1T-TiS2, +3.6% shear strain between [1-100] and [11-20] by HSE06+D3(BJ) -> lowest zone-centre optic mode frequency (negative when imaginary) 139.6 1/cm
Ba2Cu2CoO2Se2 (space group I4/mmm, tetragonal) by SCAN+rVV10 -> average DOS within approximately ±0.2 eV of the Fermi level 0.249 states/eV per atom, degree of spin polarisation around EF -71.15 %, highest spin moment of any atom 2.487 Bohr magnetons
RhCu2Al (space group P4/mmm, tetragonal) by HSE06 hybrid DFT -> average DOS within approximately ±0.2 eV of the Fermi level 0.180 states/eV per atom, average band velocity magnitude at EF 8.387 10⁵ m/s
CaInVF6 (space group P312, trigonal), -0.75% uniaxial strain along [0001] by HSEsol (remark: without LO-TO splitting) -> ω_max(Γ) 517 1/cm
chalcopyrite ZnSiN2, +1% biaxial strain in the (110) plane by r2SCAN meta-GGA -> strain along the (110) plane normal -0.589 %
NaMg2AlS4 (space group I-42m, tetragonal), -1.2% biaxial strain in the (100) plane by LMBJ -> calculated lowest direct band-gap energy E_dir 5.157 eV
Bi3O4Cl (space group P4/mmm, tetragonal) by DFT-LDA -> static εr 32.8
ScCoC2 (space group Amm2, orthorhombic) by r2SCAN meta-GGA -> cell parameter a 3.250 angstrom, length of lattice vector b 4.422 angstrom, unit-cell edge length c 5.801 angstrom, density 5.096 g cm⁻³, nearest-neighbor distance averaged over all atoms 1.776 angstrom, average distance from Sc to its 14 nearest neighbors 2.629 angstrom
MnGa4 (space group Im-3m, cubic) by vdW-DF2 -> calculated energy gap 0.00 eV; vs experiment: band gap 0 eV (a metal, no gap)
ordered Na0.5Li0.5Br (space group P4/mmm, tetragonal) by GW (G0W0 from PBEsol) -> calculated energy gap 6.79 eV
Zn2SiGeSb4 (space group I-4) by DFT (PBEsol) -> vt (polycrystal) 2.374 km/s, elastic-constant Debye temperature TD 260.3 K
CrNi5 (space group Cmmm, orthorhombic) by DFT-LDA -> net magnetization 0.24 μB per atom
Ti2RhZn (space group Fm-3m, cubic) by DFT-LDA -> calculated energy gap 0.00 eV
TaNi2Si2 (space group I4/mmm, tetragonal), on the lattice of HfNi2Si2 by r2SCAN+rVV10 -> average DOS within approximately ±0.2 eV of the Fermi level 0.436 states/eV per atom
B1 MgTe, +4.5% biaxial strain in the (111) plane by r2SCAN meta-GGA (remark: without LO-TO splitting) -> ω_max(Γ) 108 1/cm; vs experiment: unstrained MgTe (phase not stated): zone-centre TO phonon 235 cm⁻¹ (300 K, Raman spectroscopy)
WF3 (space group C2/m) by r2SCAN+rVV10 -> V/N 11.6 Å³ per atom